First-principles data

Within DFT-r2SCAN, rock salt thorium(IV) carbide (space group Fm-3m, no. 225) is found to have a bulk modulus of 139 GPa. Measurements on it find a bulk modulus of 147 GPa (for a composition of about ThC₀.₉₅, at 300 K, by x-ray diffraction under pressure, on a powder).
the La3Ge6N11 (110) surface (space group P4bm, no. 100) was studied in DFT-r2SCAN, where its ionization potential equals 3.4 eV.
Within r²SCAN+rVV10, CaY3Te4 (space group Pm-3m, no. 221) is found to have a contrast of the reflectance between polarisations at 555 nm of 0 points.
AgCd3 (space group Pmmn, no. 59) (start: r²SCAN) was studied in G0W0@r²SCAN, where its lifetime of electrons at 2 eV by G0W0 equals 16.9 fs, its inelastic mean free path of electrons at 2 eV by G0W0 equals 22.4 nm, its lifetime of holes at 2 eV by G0W0 equals 13.5 fs, its inelastic mean free path of holes at 2 eV by G0W0 equals 18.2 nm and its inelastic mean free path of electrons at 5 eV by G0W0 equals 5.1 nm.
Cd2SnGe2Te3Se2 (space group P3m1, no. 156) was studied in DFT-r2SCAN, where its bulk modulus equals 37 GPa.
Within DFT-r2SCAN, Tl2La2Ag4ThTe8 (space group C2/m, no. 12) is found to have a calculated band gap of 1.6 eV.
Within r²SCAN+U, nickel(II) molybdate (NiMoO4) (space group Cmcm, no. 63) is found to have a magnetic moment of 0.0 μB/atom.
Within Boltzmann equation in PET-MAD, on a structure that the potential relaxed and DFT didn't, Cu3TaTe3Se (space group R3m, no. 160) (temperature: 300) is found to have a mean lattice thermal conductivity at 300 K by the Boltzmann equation in a learned potential of 5.26 W/(m K), a lattice thermal conductivity in its best direction at 300 K by the Boltzmann equation in a learned potential of 5.64 W/(m K), a lattice thermal conductivity in its worst direction at 300 K by the Boltzmann equation in a learned potential of 5.07 W/(m K), a ratio of the best direction's lattice thermal conductivity to the worst's at 300 K by the Boltzmann equation in a learned potential of 1.11, a mean lattice thermal conductivity with one isotope of each element at 300 K by the Boltzmann equation in a learned potential of 5.33 W/(m K) and a mean width of the phonons, as a share of their frequency, at 300 K by the Boltzmann equation in a learned potential of 1.80 %.
Within DFT-r2SCAN, Hf3MoAl2 (space group P-3m1) is found to have a formation energy of -0.4 eV/atom.
Within r²SCAN+rVV10, Cd2In6Sn2AsP9 (space group C2) is found to have a shear modulus of 32 GPa and a Young's modulus of 84 GPa.
the Ba2Te7O16 (11-1) surface (space group C2, no. 5) was studied in DFT-r2SCAN, where its surface energy equals 0.3 J/m2.
Tl2PtAs4Se8 (space group P-1, no. 2) (temperature: 300) was studied in r²SCAN+rVV10, where its lattice thermal conductivity in its best direction at 300 K by the Boltzmann equation in r2SCAN equals 0.52 W/(m K), its mean lattice thermal conductivity with one isotope of each element at 300 K by the Boltzmann equation in r2SCAN equals 0.36 W/(m K), its share of the heat-carrying phonons' scattering that is by four-phonon collisions at 300 K by the Boltzmann equation in r2SCAN equals 21.3 %, its free path beyond which half of the heat is carried at 300 K by the Boltzmann equation in r2SCAN equals 5.8 nm, its lattice thermal conductivity along a at 300 K by the Boltzmann equation in r2SCAN equals 0.52 W/(m K) and its lattice thermal conductivity along b at 300 K by the Boltzmann equation in r2SCAN equals 0.30 W/(m K).
Bi12SnO20 (space group I23, no. 197) (wavelength: 248, thickness: 2000, diameter: 50, bias: 3, gap: HSE06, bands: hse06) was studied in AMSET (on HSE06's bands), where its mobility of electrons in the photodiode equals 14.5 cm²/(V s) and its mobility of holes in the photodiode equals 8.9 cm²/(V s).
Within r²SCAN+rVV10, neodymium oxide chloride (NdOCl) (space group P4/nmm, no. 129) is found to have a volume of 18 Å³/atom. As measured, it has a volume of 18.25 Å³/atom (diffraction).
Within Boltzmann equation in PET-MAD, on a structure that the potential relaxed and DFT didn't, CrRe2Au2HgB6P12 (space group P-62m, no. 189) (temperature: 300) is found to have a share of the lattice thermal conductivity that is tunnelling between modes at 300 K by the Boltzmann equation in a learned potential of 1.68 %, a share of the heat-carrying phonons' scattering that is by four-phonon collisions at 300 K by the Boltzmann equation in a learned potential of 7.9 %, a free path beyond which half of the heat is carried at 300 K by the Boltzmann equation in a learned potential of 81.3 nm, a lattice thermal conductivity along a at 300 K by the Boltzmann equation in a learned potential of 22.62 W/(m K), a lattice thermal conductivity along b at 300 K by the Boltzmann equation in a learned potential of 22.62 W/(m K) and a lattice thermal conductivity along c at 300 K by the Boltzmann equation in a learned potential of 20.90 W/(m K).
mercury(II) telluride (HgTe) (space group Pnma, no. 62) (carriers: electrons) was studied in HSE06 with spin-orbit coupling where it matters, at 300 K, where its density-of-states mass of the electrons in HSE06 equals 0.83 mₑ.